Ti2TaNbCo12 (P4/mmm)
functional: HSE12
calculated band gap: 0.0 eV

fergusonite YNbO4 (C2/c), +2.25% shear strain between [100] and [010]
functional: hybrid DFT (HSE06)
calculated band gap: 5.3 eV
observed: unstrained YNbO4 (monoclinic fergusonite, C2/c): band gap 4.56 eV (powder, 300 K, diffuse reflectance)

hexagonal SnSe$_{2}$ (P6$_{3}$/mmc, #194)
functional: SG4
calculated band gap: 0.0 eV
observed: SnSe2 (trigonal, P-3m1): band gap 0.97 eV (indirect)

monoclinic Mg$_{6}$Cd$_{2}$Zn$_{4}$Te$_{3}$S$_{9}$ (Pm, #6)
functional: PBE0
calculated band gap: 2.1 eV